MnPt2Be2 in Immm by r2SCAN => volume 13 Å³/atom
Sr4RuSi in P4/nmm by PBEsol => volume 38 Å³/atom
Mg2Sb2Te5 in P-3m1 by rev-vdW-DF2 => volume 30 Å³/atom
Na3Ti4O8 in R-3m by r2SCAN => volume 11 Å³/atom
TeO2 in P-42_1m by HSE06+D3 => volume 17 Å³/atom [measured: TeO2 (P41212): volume 14.66 Å³/atom (diffraction)]
LiTiO(PO4) in Pnma by r2SCAN => volume 11 Å³/atom [measured: volume 10.67 Å³/atom (diffraction)]
Hf2SnO6 in P4_2/mnm by HSE06 => volume 12 Å³/atom
ordered W0.25Mo0.75Se2 in P-6m2 by r2SCAN+rVV10 => volume 21 Å³/atom
Ti3Ru2RhSiP2 in Amm2 by r2SCAN+rVV10 => volume 14 Å³/atom
Ba2LaGaTe3Se2 in Ima2 by r2SCAN => volume 33 Å³/atom
Ag2MgGeTe4 in I-42m by r2SCAN+rVV10 => volume 31 Å³/atom
In2VTe4 in P-3m1 by r2SCAN+rVV10 => volume 33 Å³/atom
Co4Be3Si in Im-3m by r2SCAN => volume 9 Å³/atom
Cs4Cd2GeSiTe8 in P-42m by r2SCAN+rVV10 => volume 38 Å³/atom
Ti2Tc5Ge2 in P3m1 by PBEsol => volume 14 Å³/atom
K2Zn3Sn2Sb6 in I-43m by r2SCAN => volume 30 Å³/atom
B2 AgF by r2SCAN+rVV10 => volume 13 Å³/atom [measured: AgF (Fm-3m): volume 14.89 Å³/atom (diffraction)]
Ti5NbSb2 in P-4m2 by r2SCAN+rVV10 => volume 18 Å³/atom
AgSc2AsTe2 in R-3m by r2SCAN+rVV10 => volume 24 Å³/atom
MgMnNi4Ge2 in Fd-3m by r2SCAN => volume 12 Å³/atom
FeAlF6 in R-3 by r2SCAN+U => volume 12 Å³/atom
Li2BC5 in Cmcm by r2SCAN => volume 8 Å³/atom
Ca5MgZn8O2N8 in P6_3mc by r2SCAN => volume 12 Å³/atom
YCdZn2P3 in Cmc2_1 by PBEsol => volume 20 Å³/atom